Calculated properties

When Hg<sub>4</sub>Se<sub>3</sub>Te (R3m) (-1.2% (11-20) biaxial strain) is calculated with r²SCAN, the strain normal to the (11-20) plane is 1.253 %. When LuPdSn (P-62m) is calculated with PBEsol, the density of states within about 0.2 eV of the Fermi level is 0.350 states/eV per atom. Experiment gives SrRh2B2 (Fddd) a volume of 15.02 Å³/atom (diffraction). We ran PBEsol on SrRh2B2 (Fddd) and found that its volume is 14.8 Å³ per atom. We ran r²SCAN on ScRhGe (P-62m) and found that its formation energy is -1.07 eV per atom. We ran BEEF-vdW on Au<sub>2</sub>ZnSnTe<sub>4</sub> (I-42m) and found that its formation energy is -0.16 eV per atom. When Rb2I2BrCl (P-1) (2 + 2 superlattice) is calculated with N12, the electron effective mass is 0.91 electron masses. We ran LDA on Ca<sub>2</sub>CdO<sub>3</sub> (Immm) and found that its hole mass (harmonic mean over directions) is 1.346 m_e. When TiWGe (I4mm) is calculated with HSE06, the lowest optical phonon at the zone centre (negative if imaginary) is 177.4 cm⁻¹. When Rb3KSe2 (P-4m2) is calculated with PBEsol+D3, the volume is 39.7 Å³ per atom. We ran r²SCAN on Zr2InAl (P4/mmm) (+0.5% biaxial strain in the (100) plane) and found that its lattice constant c is 8.749 Å, its density is 6.504 g/cm³, its mean distance to the nearest neighbour is 2.995 Å, its shortest distance from Zr to its first shell of neighbours is 2.972 Å, its longest distance from Zr to its first shell of neighbours is 3.202 Å and its strain normal to the (100) plane is -0.309 %. We ran r²SCAN on YScAu2O6 (P2/m) and found that its density is 7.563 g/cm³, its mean distance to the nearest neighbour is 2.029 Å, its lattice constant a is 6.478 Å, its lattice constant b is 3.257 Å, its lattice constant c is 6.643 Å and its β of the conventional cell is 102.3 °. We ran mBEEF on Mg3BN3 (P63/mmc) (+3% uniaxial strain along [1-100], other dimensions held) and found that its calculated band gap is 1.91 eV. We ran MACE-MPA-0 (machine-learned potential) on Zn2Ga2O5 (R3m) (+3% biaxial strain in the (10-10) plane, other dimensions held) and found that its energy relative to the unstrained cell is 19.85 meV/atom and its mean in-plane stress, positive in tension is 8.619 GPa. We ran SevenNet-l3i5 (machine-learned potential) on Ag<sub>2</sub>In<sub>2</sub>SeS<sub>3</sub> (C2) (+1% (001) biaxial strain) and found that its energy relative to the unstrained cell is 1.002 meV/atom and its mean in-plane stress, positive in tension is 0.611 GPa. When NiPtTe<sub>10</sub> (C2/m) is calculated with r²SCAN, the calculated band gap is 0.00 eV. When NbTaCo (Imma) is calculated with r2SCAN+rVV10 (remark: doubtful: a missing or small moment may come from starting with too little spin, or none), the density of states within about 0.2 eV of the Fermi level is 1.126 states/eV per atom.